Task: estimate the r2SCAN result for Mg3Nb6O11 (P-3m1).
Answer: volume 12 Å³ per atom
Measurements on it find a volume of 11.80 Å³/atom (diffraction).

Q: What does r²SCAN+rVV10 give for tetragonal SnHgCu₂Se₄ (No. 113)?
A: The volume is 24 Å³ per atom.
Experiment gives SnHgCu2Se4 (I-42m) a volume of 24.25 Å³/atom (diffraction).

Q: What does r²SCAN+rVV10 give for rhombohedral La₂Ba₃Ge₂Te₄ (No. 160)?
A: The volume is 35 Å³ per atom.

Q: What does r2SCAN give for tetragonal Al₄Cu (No. 129)?
A: The volume is 16 Å³ per atom.